When Sc3InGa2Al4N10 (space group C2) is calculated with PBEsol (remark: doubtful: it relaxed to a cell whose proportions differ from the given one's by over 8%), the atomic volume is 12.2 Å³ per atom.

When CaCu3Sn4O12 (space group Im-3) is calculated with LDA+U, the highest spin moment of any atom is 0.629 μB.

We ran r²SCAN on the (10-10) surface of Zr2Si (space group P-62m) (6.3 Å film) and found that its mean NN distance is 2.738 Å, its slab thickness between the outermost nuclei is 4.674 Å and its closest atom–atom distance is 2.684 Å.

When Mg substituting for Na (site 1 of 2) in Na2InRhO4 (space group P2/m) (1 in 8) is calculated with Hartree-Fock, the total spin magnetic moment of the cell is 1 μB and the highest spin moment of any atom is 0.823 μB.

When a neutral Cd interstitial in MgCd5Te6 (space group P-4m2) (24-atom cell) is calculated with HSE06, the calculated E_LUMO − E_HOMO is 0.000 eV.

When the (110) surface of NbW2Mo (space group Fm-3m) (9.0 Å film) is calculated with HSE06 (remark: doubtful: it includes the strain energy of another functional's geometry), the E_surf is 3.33 J m-2.

We ran MS-B86bl on the (11-20) surface of SrPuO4 (space group R-3m) (7.8 Å film) and found that its net spin moment is 0.33 μB/atom.

We ran OFR2 on MnPd3Pt2 (space group C2) (remark: not the ground state; doubtful: it includes the strain energy of another functional's geometry) and found that its formation energy is -0.22 eV/atom.

We ran AM05 on Ta3MoGa2C2 (space group P3m1) and found that its near-Fermi-level density of states (DOS, window half-width ≈ 0.2 eV) is 0.436 states/eV per atom.

When GaIn4BP6 (space group Cm) is calculated with AK13, the calculated bandgap is 0.98 eV.

We ran TPSS on S_i (q = 0) in Cd6SSe2Te3 (space group P-4m2) (24-atom cell, from the pure elements) (remark: doubtful: it includes the strain energy of another functional's geometry) and found that its ΔE_f is 1.13 eV.

We ran PET-OMat-S (machine-learned potential) on the (11-20) surface of Ni2AgIn2 (space group P3m1) (4.3 Å film) and found that its E_surf is 0.85 J m-2.

When P_Mn (q = 0) in MnPdP (space group P31m) (27-atom cell) is calculated with HSE06, the near-Fermi-level density of states (DOS, window half-width ≈ 0.4 eV) is 0.322 states/eV per atom, the spin polarisation in the vicinity of the Fermi level is 0.07 %, the total spin magnetic moment of the cell is 26.89 μB and the highest spin moment of any atom is 3.790 μB.

We ran HSE06 on Cs_i (q = 0) in Cs2MgCdP2 (space group P-4m2) (24-atom cell, from the pure elements) (remark: doubtful: it includes the strain energy of another functional's geometry) and found that its ΔE_f is 4.07 eV.

We ran PBEsol on IrPtSi (space group F-43m) (remark: without LO-TO splitting) and found that its highest Γ-point phonon frequency is 369 cm-1.

We ran r²SCAN on SnGe2SiS8 (space group P-4) (remark: doubtful) and found that its hole conductivity effective mass (directional harmonic mean) is 1.520 mₑ.

We ran PBEsol on the (010) surface of Hf2ZrTiN4 (space group C2/m) (6.3 Å film) and found that its E_surf is 3.01 J m-2.

We ran MACE-MPA-0 (machine-learned potential) on Cs3RbOBr2 (space group Immm) and found that its highest Γ-point phonon frequency of the simulation cell is 203.0 cm-1 and its energy of mixing ΔE_mix (reference states: Rb4OBr2 and Cs4OBr2, both in space group I4/mmm) is -7.821 meV per atom.

When Hf2Ni2AlSb (space group Fdd2) is calculated with HSE06, the calculated largest spacing between adjacent energy levels near the Fermi level is 0.661 eV and the calculated E_LUMO − E_HOMO is 0.661 eV.

We ran HSE06 on FeNb2S6 (space group C2/m) (remark: doubtful: the cells may be in different spin or electronic states, so their differences needn't come from the stated change) and found that its near-Fermi-level density of states (DOS, window half-width ≈ 0.2 eV) is 0.119 states/eV per atom and its spin polarisation in the vicinity of the Fermi level is -30.75 %.

We ran r²SCAN on V_B (q = 0) in LiCa4B3N6 (space group Im-3m) (28-atom cell) and found that its average displacement of first-nearest-neighbor atoms away from the defect site is -0.627 Å and its maximum host-atom displacement Δr_max is 0.627 Å.

We ran r2SCAN+D3(BJ)-ATM on the (110) surface of Cu8Al (space group I4/mmm) (10.8 Å film) and found that its E_surf is 2.05 J m-2.

We ran PBEsol on Cd substituting for Zn in Mn4ZnN3 (space group P63/mmc) (25% Cd) and found that its near-Fermi-level density of states (DOS, window half-width ≈ 0.4 eV) is 0.608 states/eV per atom, its spin polarisation in the vicinity of the Fermi level is -18.12 %, its total spin magnetic moment of the cell is 33.55 μB and its highest spin moment of any atom is 2.272 μB.

We ran MACE-MPA-0 (machine-learned potential) on Mg3La3Au2In (space group P-62m) and found that its bulk modulus K is 55 GPa.

We ran r²SCAN on the (111) surface of Rh3Ga (space group Pm-3m) (10.9 Å film) and found that its E_surf is 1.65 J m-2.

When the (10-10) surface of hexagonal Ti3Sn (10.1 Å film) is calculated with r2SCAN+SOC, the near-Fermi-level density of states (DOS, window half-width ≈ 0.2 eV) is 1.356 states/eV per atom.

We ran BEEF-vdW on V_Te (q = 0) (site 2 of 2) in SrPdTe (space group P-6m2) (36-atom cell) and found that its near-Fermi-level density of states (DOS, window half-width ≈ 0.4 eV) is 0.127 states/eV per atom.

Experimentally, Ni2CuSn (Fm-3m) has a volume of 13.05 Å³/atom (diffraction). We ran r²SCAN on Ni2CuSn (space group Pmmm) and found that its atomic volume is 13.0 Å³ per atom.

We ran LDA on ScCu5Ga7 (space group C2) and found that its near-Fermi-level density of states (DOS, window half-width ≈ 0.4 eV) is 0.272 states/eV per atom.

We ran HSE06 on Nb4B7C (space group P-6m2) (remark: doubtful: the cell and its end members may not have kept one structure) and found that its energy of mixing ΔE_mix (reference states: NbB2 and NbC2, both in space group P63/mmc) is -2.160 meV per atom.

When the (010) surface of In2B2As3Sb (space group Cm) (9.3 Å film) is calculated with HSEsol, the calculated lowest direct band-gap energy E_dir is 0.911 eV.

We ran HSE06 on NbPd2 (space group I4/mmm) and found that its calculated bandgap is 0.00 eV.